Simulation summary

At the r2SCAN meta-GGA level, RbNa2As in Fm-3m shows an average volume per atom of 26 A^3/atom.

According to r2SCAN+rVV10, CoTiO2(OH)3 in P1 has an average volume per atom of 8 A^3/atom.

At the r2SCAN meta-GGA level, SiAsH in P213 shows an average volume per atom of 17 A^3/atom.

According to DFT (PBE), Pb2TlBr5 in I4/mcm has an average volume per atom of 34 A^3/atom.

According to HSE06 hybrid DFT, Na6HfO5 in I4mm has an average volume per atom of 13 A^3/atom.

At the DFT (PBE) level, MnSc2 in I4/mcm shows an average volume per atom of 20 A^3/atom.

In the lab, Mn3Si (Fm-3m) shows a volume of 11.71 Å³/atom (diffraction). According to r2SCAN meta-GGA, Mn3Si in Pm-3m has an average volume per atom of 12 A^3/atom.

At the HSE06+D3 level, NaCdCl3 in R-3m shows an average volume per atom of 26 A^3/atom.

At the r2SCAN meta-GGA level, TiMgGd2O6 in P21/c shows an average volume per atom of 12 A^3/atom.

According to r2SCAN meta-GGA, VUSe3 in Pnma has an average volume per atom of 23 A^3/atom.

According to r2SCAN meta-GGA, Cu3Sr2O5 in Cmmm has an average volume per atom of 13 A^3/atom.

At the r2SCAN meta-GGA level, AlMgNaF6 in R3 shows an average volume per atom of 11 A^3/atom.

According to r2SCAN meta-GGA, Pd6TlAl in P4/mmm has an average volume per atom of 16 A^3/atom.

At the r2SCAN meta-GGA level, ZnLaSb in P4/nmm shows an average volume per atom of 26 A^3/atom.

At the r2SCAN+rVV10 level, RuKO3 in R-3c shows an average volume per atom of 14 A^3/atom.

At the r2SCAN+U level, Al2Fe3CoO8 in P2221 shows an average volume per atom of 10 A^3/atom.